Calculated properties

SevenNet-l3i5 (machine-learned potential) predicts that HgNdMgNa (F-43m) (remark: not the ground state) has a frequency of the lowest Γ-point optical mode (negative values denote imaginary frequencies) of 56.08 cm⁻¹.
As measured, Ga (Cmce) has a = 4.523, b = 7.661, c = 4.524 Å (diffraction, on the paper's own axes). As measured, unstrained Ga (α, Cmce) has a density of 5.9 g/cm³. PBEsol gives elemental gallium (Ga) (Cmce) (+1.6% uniaxial strain along [010]) a unit cell dimension a of 4.479 Å, a unit-cell parameter b of 7.769 Å, a length of lattice vector c of 4.502 Å, a density of 5.913 g/cc, an average nearest-neighbor distance of 2.514 Å and a shortest Ga nearest-neighbour distance of 2.514 Å.
LDA predicts that CuSrOS (Pm) (-2% uniaxial strain along [100]) has a unit cell dimension a of 6.248 Å, a unit-cell parameter b of 3.384 Å, a length of lattice vector c of 6.473 Å, a density of 4.976 g/cc, an average nearest-neighbor distance of 2.104 Å and a shortest S nearest-neighbour distance of 2.139 Å.
r²SCAN gives SnIn3Ag3Sb (Pm) (+2.4% biaxial strain in the (010) plane) a unit cell dimension a of 5.802 Å, a unit-cell parameter b of 4.373 Å, a length of lattice vector c of 7.618 Å, a density of 7.806 g/cc, an average nearest-neighbor distance of 2.848 Å and a shortest Sb nearest-neighbour distance of 2.871 Å.
LDA predicts that Al2PdRu (P4/mmm) has a frequency of the lowest Γ-point optical mode (negative values denote imaginary frequencies) of 124.0 cm⁻¹.
PBEsol gives AuCu3Sn4 (P2/m) (+0.5% biaxial strain in the (001) plane) a unit cell dimension a of 5.144 Å, a unit-cell parameter b of 4.209 Å, a length of lattice vector c of 7.183 Å, a density of 9.210 g/cc, an average nearest-neighbor distance of 2.619 Å and a shortest Au nearest-neighbour distance of 2.572 Å.
Measurements on TaC (Fm-3m) find a formation enthalpy of -144 kJ/mol. PBEsol predicts that tantalum(IV) carbide (TaC) (P63mc) (started as P63mc (form 1)) has an E_form of 0.0 eV atom⁻¹.
LDA predicts that BiTiLa2O6 (P4/mmm) has a density of 7.385 g/cc, an average nearest-neighbor distance of 2.141 Å, a unit cell dimension a of 4.171 Å, a length of lattice vector c of 8.152 Å and an average nearest-neighbor distance at the 6-coordinate Bi site of 2.134 Å.
PBE0@PBE predicts that ZnMg3Te4 (P-43m) (+1% biaxial strain in the (111) plane) has a computed lowest direct bandgap of 3.172 eV.
PBE predicts that CuSc (Pm-3m) (on the lattice of ScAg) has a second-order elastic constant C44 of 29.46 GPa, a ν (Hill average) of 0.222, a polycrystalline P-wave velocity of 4.236 km/s, an aggregate shear-wave velocity V_S of 2.533 km/s and a Debye temperature Θ_D from the average sound velocity of 305.9 K.
TPSS gives InBN2 (R32) a computed band gap of 0.0 eV.
SevenNet-0 (machine-learned potential) gives HfGe2 (Cmcm) (+1.5% shear strain between [010] and [001]) a strain-induced change in total energy of 0.379 meV atom⁻¹ and a shear stress component of 0.450 GPa.